DFT results

Task: estimate the PBEsol result for trigonal lithium zirconium nitride in P$\bar{3}$m1, trigonal (+2% axial strain in the [11$\bar{2}$0] direction).
Answer: V/N 10.1 Å³ per atom

Q: What does PBEsol give for cubic HfZr$_3$Ni$_4$Sn$_4$ in P$\bar{4}$3m, cubic?
A: The V/N is 18.6 Å³ per atom.

Q: What does PET-MAD-S 1.6 (machine-learned potential) give for Ti$_2$GaC MAX phase in P6$_3$/mmc, hexagonal?
A: The V/N is 13.6 Å³ per atom.

Q: What does PBEsol give for rhombohedral NaInS$_2$ in R$\bar{3}$m, rhombohedral?
A: The V/N is 20.7 Å³ per atom.
Experiment gives it a volume of 20.76 Å³/atom (diffraction).

Q: What does PET-OMat-S (machine-learned potential) give for cubic ordered Ta$_{0.5}$Nb$_{0.5}$Al in Fm$\bar{3}$m, cubic?
A: The V/N is 16.8 Å³ per atom.

Task: estimate the revPBE result for hexagonal ordered CdS$_{0.5}$Se$_{0.5}$ in P$\bar{6}$m2, hexagonal.
Answer: V/N 22.9 Å³ per atom

Task: estimate the PET-OMat-S (machine-learned potential) result for rhombohedral ordered Hf$_{0.5}$Ti$_{0.5}$N in R3m, rhombohedral.
Answer: V/N 13.5 Å³ per atom

Task: estimate the PET-OMAD-S (machine-learned potential) result for B2 YIr.
Answer: V/N 19.4 Å³ per atom
In the lab, it shows a volume of 19.65 Å³/atom (diffraction).